MnTe2 (Fd-3m, no. 227)
functional: r²SCAN+rVV10
V/N: 27.1 A^3/atom
measured: MnTe2 (Pa-3): volume = 27.89 Å³/atom (diffraction)

Li2ZnGeSe4 (I-42m), on the lattice of Li2ZnGeS4
functional: DFT-HSE06
calculated smallest direct gap: 2.762 eV
directionally averaged hole effective mass (harmonic mean): 0.429 m_0
measured: unstrained Li2ZnGeSe4 (Pc): band gap = 2.5 eV (powder, diffuse reflectance)

ZrTaV6 (Amm2, no. 38), with the lattice vectors of ZrTaNb6
functional: DFT-PBEsol
calculated band gap: 0.00 eV

TiMn2Ga5 (I4/mmm)
functional: PET-OMat-S (machine-learned potential)
formation energy: -0.25 eV/atom